Computed values

compound	symmetry	case	theory	remark	result	measured
tetragonal AlHgNb₆	P4/nmm	-	r²SCAN	-	modulus of rigidity 35 GPa; E-modulus 97 GPa	-
rhombohedral TaSc₃C₂	R-3m	-	r²SCAN	-	E_f -0.6 eV/atom	-
trigonal Zn₃AgCa₂As₄	P-3m1	V_Ca× center	r²SCAN	-	net magnetic moment of the vacancy supercell relative to the pristine supercell 0.00 μ_B	-
orthorhombic W₂TiB₄	Immm	-	r²SCAN	-	net magnetization 0.0 μ_B/atom	-
tetragonal PtW₂	P4/nmm	-	DFT-LDA	-	modulus of rigidity 116 GPa; E-modulus 313 GPa	-
BiO2	F-43m	-	HSE	-	calculated minimum direct energy gap 0.49 eV	BiO2 (C2/c): optical gap 2.0 eV (at an unstated temperature)
Ni2SiO4	Fd-3m	-	r2SCAN+U	-	K_0 224 GPa	bulk modulus 213.6 GPa (spinel, 296 K, isothermal, Birch-Murnaghan fit with K' assumed 4, high-pressure X-ray diffraction)
Os4ZnAl6Si	C2	(100) surface	r²SCAN	may be polar	γ_surf 2.1 J/m²	-
tetragonal CuSbAs₂	I-42d	-	r2SCAN+rVV10	-	net magnetization 0.0 μ_B/atom	-
rhombohedral Ba₃Si₂Po₆	R-3c	-	r²SCAN	-	net magnetization 0.0 μ_B/atom	-
monoclinic GaInZnON₂	Cc	-	G0W0 from r2SCAN (with r2SCAN's spin-orbit coupling added)	-	smallest direct bandgap in single-shot GW (G₀W₀) with spin–orbit effects 2.03 eV; calculated difference between the direct and fundamental band gaps (G0W0+SOC) 0.00 eV	-
tetragonal TiZn₂Sr₄BaN₆	P4/nmm	-	HSE	-	calculated minimum direct energy gap 1.60 eV	-
tetragonal AlNi₁₄Ti	P4/mmm	-	r²SCAN	-	crystal density 8.56 g/cm³; E_hull (compound itself excluded from the hull) 42 meV/atom; cohesive energy 4.77 eV/atom; electronic DOS g(E_F) 0.99 per eV per atom	-
tetragonal Ni₃Sc	P4₁2₁2	-	r²SCAN	-	maximum on-site magnetic moment 0.44 μ_B; μ_0M_s 0.13 T; modulus of the electron spin polarization P(E_F) 31 %; FM stabilisation energy against the most favourable competing order 5 meV per magnetic atom	-
tetragonal BeZn₂CdTe₄	I-42m	-	G0W0 with spin-orbit coupling	-	calculated VBM–CBM gap 2.6 eV	-
tetragonal PdCuTe	P4/nmm	-	GGA-PBEsol	-	crystal density 9.61 g/cm³; E_hull (compound itself excluded from the hull) 98 meV/atom; electronic DOS g(E_F) 0.45 per eV per atom	-
hexagonal Ti₄Hf₁₅C₁₆As₄	P6₃mc	-	r2SCAN+rVV10	-	net magnetization 0.0 μ_B/atom	-
monoclinic V₃NbO₁₀	P2₁	compare: mixture	RPBE against the same mixture relaxed again	-	E_RPBE(compound) − E_RPBE(competing-phase mixture) 23 meV/atom	-
ZrNbC2	R-3m	-	r²SCAN	-	average volume per atom 12 A^3/atom	-
orthorhombic MnScB₄	Pbam	-	r²SCAN	-	maximum on-site magnetic moment 1.78 μ_B; μ_0M_s 0.00 T; modulus of the electron spin polarization P(E_F) 0.00 %; FM stabilisation energy against the most favourable competing order -12 meV per magnetic atom	-
monoclinic GaPt₂CsSe₆	P2/m	-	r2SCAN+rVV10	-	net magnetization 0.0 μ_B/atom	-
EuAu2In4	Pnma	-	r²SCAN	-	K_0 69 GPa	-
hexagonal Cu₂SiO₃(31-40) surface	P6/mmm	-	r²SCAN	may be polar	γ_surf 0.4 J/m²	-
monoclinic Zn₃TeO₄F₄	P2/c	-	DD-r2SCANH with spin-orbit coupling	-	DD-r2SCANH minimum direct gap minus fundamental gap 0.00 eV	-